Simulation summary

TPSS gives calcium magnesium silicide (space group F-43m, no. 216) an average volume per atom of 25.5 A^3/atom. In the lab, CaMgSi (Pnma) shows a volume of 22.68 Å³/atom (100 K, diffraction). optB88-vdW predicts that SnScSbTe4 (space group R3m, no. 160) (uniaxial [0001] strain of +2%) has an average volume per atom of 33.3 A^3/atom. vdW-DF-C09 gives In2ScN3 (space group Imm2, no. 44) an average volume per atom of 15.3 A^3/atom. SevenNet-l3i5+D3(BJ) (machine-learned potential) predicts that GaLuCO (space group R-3m, no. 166) has an average volume per atom of 12.8 A^3/atom. DFT (r2SCAN) gives Ga4Ni3CoGe4 (space group I-42m, no. 121) (uniaxial [110] strain of -2.4%) an average volume per atom of 14.2 A^3/atom. DFT (r2SCAN) gives GaAl2MgBa (space group F222, no. 22) an average volume per atom of 24.8 A^3/atom. PET-MAD-S 1.6 (machine-learned potential) gives Cs2SiCl6 (space group Fm-3m, no. 225) an average volume per atom of 30.2 A^3/atom. DFT (LDA) gives ZrIn2Ga (space group I4/mmm) (at 1 GPa) an average volume per atom of 19.4 A^3/atom. DFT (r2SCAN) gives TiAu3 (space group Pm-3m) an average volume per atom of 17.5 A^3/atom. MS-PBEl predicts that AlNiZnHf (space group F-43m, no. 216) has an average volume per atom of 14.7 A^3/atom. DFT (PBEsol) gives InGaAl2N4 (space group C2/m) an average volume per atom of 9.7 A^3/atom. r²SCAN+rVV10 gives Cs2SrPb2Se4 (space group C2/m) (-0.5% biaxial strain in the (001) plane) an average volume per atom of 35.6 A^3/atom. MACE-MPA-0 (machine-learned potential) gives Sr2Hf3O8 (space group C2/m) (at 3 GPa) an average volume per atom of 15.0 A^3/atom. r²SCAN+SOC gives Pd5Mg (space group Cmmm, no. 65) (-1.2% equibiaxial strain in (001)) an average volume per atom of 14.9 A^3/atom. PET-OMAD-S+D3(BJ) (machine-learned potential) gives PbSnS4 (space group P3m1, no. 156) (1/1 superlattice) an average volume per atom of 21.5 A^3/atom. PET-OMat-S (machine-learned potential) gives Al2NP (space group Pmc21, no. 26) (-3% equibiaxial strain in (010)) an average volume per atom of 14.5 A^3/atom. DFT (r2SCAN) predicts that YTeH (space group P-6m2) has an average volume per atom of 19.6 A^3/atom. hybrid DFT (HSE06) predicts that Ga5P4Sb (space group Cm, no. 8) has an average volume per atom of 21.9 A^3/atom. PET-OMat-S (machine-learned potential) gives Pt3Si2 (space group Cmcm) an average volume per atom of 15.2 A^3/atom. rVV10 gives Nb4S5Se3 (space group P3m1, no. 156) an average volume per atom of 21.2 A^3/atom. PET-MAD-S 1.6 (machine-learned potential) predicts that PtRhZr (space group P63/mmc, no. 194) has an average volume per atom of 16.6 A^3/atom. hybrid DFT (HSE06) gives ZnRuTiHf (space group I4/mmm, no. 139) an average volume per atom of 16.2 A^3/atom. r²SCAN-L gives CaRu2P2 (space group Fmmm) an average volume per atom of 16.3 A^3/atom. r²SCAN+D3(BJ) gives Ca2Ba2IBr7 (space group Cm, no. 8) an average volume per atom of 38.9 A^3/atom.